Computed values

With r2SCAN, we obtain for the (1 0 -1) facet of monoclinic CaGe2O5 (top layer half a layer of GeO2, then O) a mean tensile surface stress (τ11 + τ22)/2 of 0.0 N/m.
With r2SCAN with HSE06 band edges, we obtain for S-site Cl in trigonal Mg2 S3 Sr1 [P-3m1, trigonal] (site 1b at 0 0 0.5, in the growth that favours it most) a defect formation energy at the valence band maximum (q = +1) of -2.30 eV and a defect formation energy at the valence band maximum (q = 0) of 1.20 eV.
With HSE06, we obtain for Sr on La's site next to Zr on La's site in hexagonal La2O3 [P-3m1] (remark: shallow levels aren't counted) a lower limit of the stable charge-state range of -2 e.
In experiments on Mg1 O3 V1 (Cmmm), the volume is 13.88 Å³/atom (diffraction). With r2SCAN+U, we obtain for orthorhombic Mg1 O3 V1 [Cmcm, orthorhombic] an average volume per atom of 13.9 Å3/atom.
Calculations on Te-site I in tetragonal Ba1 Pd1 Te1 [I4_1md, tetragonal] (in the growth that favours it most) with r2SCAN+rVV10 with HSE06 band edges yield an energy of defect formation with the Fermi level at the gap centre of 1.07 eV.
With r2SCAN with HSE06 band edges, we obtain for Ti-site Pb in anatase TiO2 [I4_1/amd, tetragonal] (in the growth that favours it most) an energy of defect formation with the Fermi level at the gap centre of 2.17 eV.
With r2SCAN+rVV10, we obtain for the (1 1 0) facet of orthorhombic ordered Mg0.5Zn0.5Se [Pmn2_1, orthorhombic] (top layer MgZnSe2, then MgZnSe2) a mean tensile surface stress (τ11 + τ22)/2 of 0.1 N/m.
With r2SCAN with HSE06 band edges, we obtain for a native Li interstitial in monoclinic Be1 Li1 N1 [P2_1/c, monoclinic] (in the growth that favours it most) (remark: further charges may be stable) an energy of defect formation with the Fermi level at the gap centre of 0.86 eV.